Computed values

crystal & space group & system & functional & remark & result & measured \\
\hline
Ti3Fe4Si & Im-3m & - & DFT (PBEsol) & - & volume 11.7 Å³/atom & - \\
Ga4NP2As & Pm & - & GAM & - & volume 19.4 Å³/atom & - \\
SrYLuF8 & C2 & - & r2SCAN meta-GGA & - & volume 13.0 Å³/atom & - \\
Hf3SSeTe4 & P3m1 & at 6 GPa & r2SCAN+D3(BJ) & - & lattice constant a 3.730 Å; lattice constant c 18.41 Å; density 8.658 g/cm³; mean distance to the nearest neighbour 2.710 Å; shortest distance from S to its first shell of neighbours 2.513 Å; longest distance from S to its first shell of neighbours 2.513 Å & - \\
Co2CuAl4 & R-3m & - & MACE-MPA-0 (machine-learned potential) & - & shear modulus (Hill average) 67.93 GPa; Young's modulus (Hill average) 175.8 GPa; elastic constant C11 254.6 GPa; elastic constant C12 100.6 GPa; elastic constant C13 81.62 GPa; elastic constant C33 247.0 GPa & - \\
Sn2HgCdCu4Te8 & Amm2 & at 2 GPa & SOGGA & - & volume 28.1 Å³/atom & - \\
RuCr2 & P-3m1 & - & DFT (PBEsol) & doubtful & elastic constant C13 157.5 GPa; elastic constant C33 437.9 GPa; elastic constant C44 98.50 GPa; largest spin moment on one atom 1.090 μB; Poisson's ratio (Hill average) 0.331; longitudinal speed of sound in a polycrystal 6.218 km/s & - \\
pyrite-type GeN2 & - & +1% equibiaxial strain in (001) & MGGAC & - & electron effective mass 0.52 m_e & - \\
monoclinic ZrO2 & P21/c & +4.5% shear strain between [100] and [010] & vdW-DF2 & - & theoretical band gap 3.48 eV & unstrained ZrO2 (P21/c): band gap = 5.5 eV \\
TaTl2NaSe4 & I-42m & - & GAM & - & elastic Debye temperature 99.36 K & - \\
Pb2BO3Br & P321 & - & AM05 & - & hole mass (harmonic mean over directions) 1.063 m_e; shear modulus (Hill average) 12.77 GPa; Young's modulus (Hill average) 33.33 GPa; elastic constant C11 66.21 GPa; elastic constant C12 38.72 GPa & - \\
Sc4SiGeS2 & P2/m & - & r2SCAN meta-GGA & - & volume 19.4 Å³/atom & - \\
Sn2RbCsO3 & R-3m & - & r2SCAN-L & - & hole mass (harmonic mean over directions) 0.279 m_e & - \\
LiNbIrAl & F-43m & - & vdW-DF-C09 & - & lowest optical phonon at the zone centre (negative if imaginary) 196.4 cm⁻¹ & - \\
Sn2LuLa2 & Immm & - & SevenNet-l3i5 (machine-learned potential) & - & lowest optical phonon at the zone centre (negative if imaginary) 48.61 cm⁻¹ & - \\
MgHgSe2 & P-4m2 & - & r2SCAN meta-GGA & - & bulk modulus 50 GPa & - \\